DFT results

r2SCAN predicts that orthorhombic Lu2Mn2O5 in Pbam, #55 has a largest spin moment on one atom of 4.420 μB.

r2SCAN predicts that cubic Mg3P2 in Pn-3m, #224 (+1.5% (111) biaxial strain) has a volume of 21.9 Å³ per atom. As measured, unstrained Mg3P2 (Pn-3m) has a volume of 20.75 Å³/atom (diffraction).

PBE gives trigonal InGaPSb in P3m1, #156 (-2.4% (0001) biaxial strain) a lowest optical phonon at the zone centre (negative if imaginary) of 44.19 cm⁻¹.

PBE gives orthorhombic TaNb2CN2 in Immm, #71 a lattice constant a of 3.134 Å, a lattice constant b of 4.433 Å, a lattice constant c of 9.445 Å, a density of 10.30 g/cm³ and a mean distance to the nearest neighbour of 2.194 Å.